Calculated properties

1. braunite (Mn$_7$SiO$_{12}$): optB86b-vdW net magnetic moment 0.00 μB/atom
2. rock-salt LaS [Fm-3m]: GGA-PBEsol formation energy -2.24 eV/atom; vs experiment: formation enthalpy = -464.42 kJ/mol, or -2.4067 eV/atom (298 K)
3. manganese bismuth telluride [R$\bar{3}$m, No. 166]: PBE, Reuss's bound, as under hydrostatic pressure bulk modulus 10 GPa
4. spinel Er$_2$CdS$_4$, on the r2SCAN structure: HSE06 (remark: 4f levels left out) calculated least direct gap 2.10 eV; vs experiment: band gap = 1.8 eV (spinel)
5. rock salt rubidium bromide: r²SCAN calculated band gap 4.89 eV; vs experiment: band gap = 7.2 eV (rock salt, mostly low-temperature values)
6. LiCaAlF6 [P-31c]: RPBE volume 12.8 Å³/atom; vs experiment: volume = 11.63 Å³/atom (diffraction)
7. marcasite iron ditelluride: B3LYP lattice constant a 5.351 Å, lattice constant b 6.423 Å, lattice constant c 3.991 Å; vs experiment: a = 5.29, b = 6.27, c = 3.86 Å (on the paper's own axes)
8. columbite-type magnesium niobate: r²SCAN0 lattice constant a 14.141 Å, lattice constant b 5.668 Å, lattice constant c 4.998 Å; vs experiment: a = 14.188, b = 5.7, c = 5.033 Å (diffraction, on the paper's own axes)
9. beta-silver iodide [P6$_3$mc, No. 186]: r²SCAN0 calculated band gap 3.49 eV; vs experiment: band gap = 2.8 eV
10. CaFeSi$_2$O$_6$ hedenbergite: HSE06+D3 static dielectric constant 9.1; vs experiment: static permittivity = 8.99 (hedenbergite, diopside type)
11. iron oxychloride [Pmmn, No. 59]: revPBE+D3 (remark: D3 may have made this false; in its own antiferromagnetic order) net magnetic moment 0.00 μB/atom
12. zircon-type lutetium phosphate: GGA-PBE calculated band gap 5.83 eV; vs experiment: band gap = 8.27 eV (approximate)
13. perovskite RbMnF3 [Pm-3m]: HSE06 volume 15.4 Å³/atom
14. K2SO4 [Pnma]: BEEF-vdW elastic constant C33 50.5 GPa, elastic constant C44 11.3 GPa, elastic constant C66 17.5 GPa
15. palladium iodate [Pbca, No. 61]: HSE06 lattice constant a 6.245 Å, lattice constant b 6.398 Å, lattice constant c 14.717 Å; vs experiment: a = 5.839, b = 6.037, c = 15.071 Å (293 K, diffraction, on the paper's own axes)
16. beryl (Be$_3$Al$_2$Si$_6$O$_{18}$): HSE06+D3 static dielectric constant 5.2; vs experiment: static permittivity = 6.31 (beryl, at about 100 Hz, electrostatic force method)
17. ZnB12O14(OH)10 [P21/c]: r²SCAN formation energy -2.06 eV/atom
18. strontium peroxide [I4/mmm, No. 139]: GGA-PBE formation energy -1.87 eV/atom; vs experiment: formation enthalpy = -153.6 kcal/mol (298 K)
19. Ca$_5$(BO$_3$)$_3$F [Cm, No. 8]: HSE06 calculated band gap 5.98 eV
20. marcasite-type RuSb2 [Pnnm]: HSE06 lattice constant a 5.941 Å, lattice constant b 6.677 Å, lattice constant c 3.178 Å; vs experiment: a = 5.951, b = 6.674, c = 3.179 Å (X-ray diffraction, on the paper's own axes)
21. LiSn$_2$As$_2$ [R$\bar{3}$m, No. 166]: rev-vdW-DF2 volume 23.7 Å³/atom
22. zinc blende aluminum phosphide: BLYP longitudinal speed of sound 7.95 km/s, transverse speed of sound 4.72 km/s, Debye temperature 555 K; vs experiment: Debye temperature = 687 K (300 K)
23. ZrW2O8 [P213]: MS2 bulk modulus 98 GPa; vs experiment: bulk modulus = 72.5 GPa (cubic)
24. chalcopyrite copper aluminum disulfide: LAK lattice constant a 5.379 Å, lattice constant c 10.537 Å; vs experiment: a = 5.323 Å